First-principles data

tetragonal CaLa₂Ga₃ (space group P4/mmm); DFT-PBEsol; bulk modulus B0: 51 GPa
tetragonal LaTeF (space group P4/nmm); DFT-PBEsol (remark: without LO-TO splitting); highest-frequency Γ mode without LO–TO splitting: 262 cm⁻¹
rhombohedral Sb₂S₂Se (space group R3̄m), -2.25% biaxial strain in (0001), no Poisson relaxation; optB86b-vdW (remark: doubtful); strain-induced change in total energy: 10.29 meV per atom
CsCl-type VRu, biaxially strained by +1.5% in the (110) plane; r2SCAN+rVV10; cell volume per atom: 13.5 Å³/atom; vs expt.: unstrained VRu (Pm-3m): volume = 13.37 Å³/atom (diffraction)
tetragonal Rh₂Ni₃ (space group I4/mmm); WC (remark: doubtful: it includes the strain energy of another functional's geometry); heat of formation: 0.07 eV/atom
H (space group P63/mmc), at 2 GPa; rVV10 (remark: doubtful: two programs disagree under rVV10); cell volume per atom: 7.4 Å³/atom
rhombohedral Sc₂RuCo₃ (space group R3̄m); SCAN+rVV10; theoretical energy band gap: 0.00 eV
monoclinic Sn₃Si₃Ge₂ (space group Cm); DFT-HSE06; cell volume per atom: 26.0 Å³/atom
monoclinic SnPbSSe (space group Cm); DFT-r2SCAN; avg. distance from Pb to its 6 NNs: 3.039 angstrom; avg. distance from Sn to its 6 NNs: 3.021 angstrom
Ca2PdSn3 (space group Cm); DFT-PBEsol; intrinsic resistivity at 300 K: 65.7 μΩ cm
rhombohedral CdZn₄O₅ (space group R3m), biaxially strained by +2% in the (0001) plane; MACE-MPA-0 (machine-learned potential); strain-induced change in total energy: 6.083 meV per atom; ⟨σ∥⟩ (tension positive): 3.617 GPa
MoP (space group P-6m2); PET-OMat-S (machine-learned potential); cell volume per atom: 14.5 Å³/atom; vs expt.: volume = 14.35 Å³/atom (diffraction)
monoclinic Ba₂MgIn₃ (space group Cm), +1.5% biaxial strain in (001), no Poisson relaxation; DFT-r2SCAN; softest optical mode frequency at q = 0 (negative if unstable): 54.88 cm⁻¹
monoclinic YInGe₂O₇ (space group C2); DFT-r2SCAN; calculated density: 5.187 g cm⁻³; ⟨dNN⟩: 1.828 angstrom; unit-cell parameter a: 6.879 angstrom; unit cell dimension b: 8.930 angstrom; lattice parameter c: 4.900 angstrom; angle β between the conventional lattice vectors a and c: 101.4 °
trigonal InAlPAs (space group P3m1), -4.5% [11̄00] uniaxial strain; DFT-r2SCAN; strain-induced change in total energy: 16.18 meV per atom; applied uniaxial stress (σ > 0 for tension): -4.631 GPa
hexagonal KAgF₂ (space group P6₃/mmc), biaxially strained by -1.5% in the (112̄0) plane; vdW-DF-cx; strain-induced change in total energy: 1.310 meV per atom; ⟨σ∥⟩ (tension positive): -0.862 GPa
rhombohedral ScZnAlO₄ (space group R3m), -1.2% [0001] uniaxial strain; rVV10; theoretical energy band gap: 3.04 eV
tetragonal La₂ScAg₃ (space group P4/mmm); DFT-r2SCAN; cell volume per atom: 24.8 Å³/atom
HRhS2 (space group Pmn21), -2% biaxial strain in the (010) plane; PBEsol+DMFT; maximum dynamically screened moment of a d shell in the paramagnetic state: 0.023 Bohr magnetons; largest instantaneous d-shell magnetic moment: 1.171 Bohr magnetons
orthorhombic SnCSi (space group Imm2), +2.4% biaxial strain in (001), no Poisson relaxation; DFT-PBEsol (remark: without LO-TO splitting); highest-frequency Γ mode without LO–TO splitting: 564 cm⁻¹
tetragonal LaZnAl (space group P4/nmm); DFT-PBEsol; heat of formation: -0.36 eV/atom
orthorhombic BaMgSe₂ (space group Cmcm); DFT-r2SCAN; calculated density: 4.455 g cm⁻³; ⟨dNN⟩: 2.740 angstrom; unit-cell parameter a: 4.318 angstrom; unit cell dimension b: 14.71 angstrom; lattice parameter c: 7.501 angstrom; mean distance between the selenium site and the 2 closest atoms: 2.552 angstrom
orthorhombic ScInS₃ (space group Cmc2₁); r2SCAN+D3(BJ); heat of formation: -1.53 eV/atom
orthorhombic Pb₃S₂Se (space group Immm); N12-SX; theoretical direct gap Eg,dir: 1.004 eV
orthorhombic GeTe (germanium telluride) (space group Pnma); DFT-HSE06 (remark: doubtful: it includes the strain energy of another functional's geometry); relative energy vs. the R3m polymorph: 21.51 meV per atom
monoclinic La₂Ag₃Cu (space group Cm); r2SCAN+SOC; theoretical energy band gap: 0.00 eV
orthorhombic InAl₄SbAs₄ (space group Imm2), biaxially strained by +0.5% in the (001) plane; PET-OMat-S (machine-learned potential); strain-induced change in total energy: 0.352 meV per atom; ⟨σ∥⟩ (tension positive): 0.434 GPa
rhombohedral WNbMo₃ (space group R3m); DFT-HSE06; softest optical mode frequency at q = 0 (negative if unstable): 180.1 cm⁻¹
rhombohedral Sr₃La₄O₉ (space group R32); DFT-r2SCAN; conduction-band effective mass: 0.54 m0
tetragonal MoRu₃Si₂ (space group P4/mmm); PET-OMAD-S (machine-learned potential); heat of formation: -0.52 eV/atom
trigonal Ba₃SrNb₂O₉ (space group P3̄m1), biaxially strained by +2.4% in the (0001) plane; DFT-PBEsol; softest optical mode frequency at q = 0 (negative if unstable): -108.6 cm⁻¹; relative permittivity εr (electronic contribution, averaged over directions): 4.634; zero-frequency electronic refractive index (directional average): 2.153; refractive index difference ne − no: -0.101
tetragonal V₂Pt₃Zn (space group P4/mmm); DFT (LDA); bulk modulus B0: 265 GPa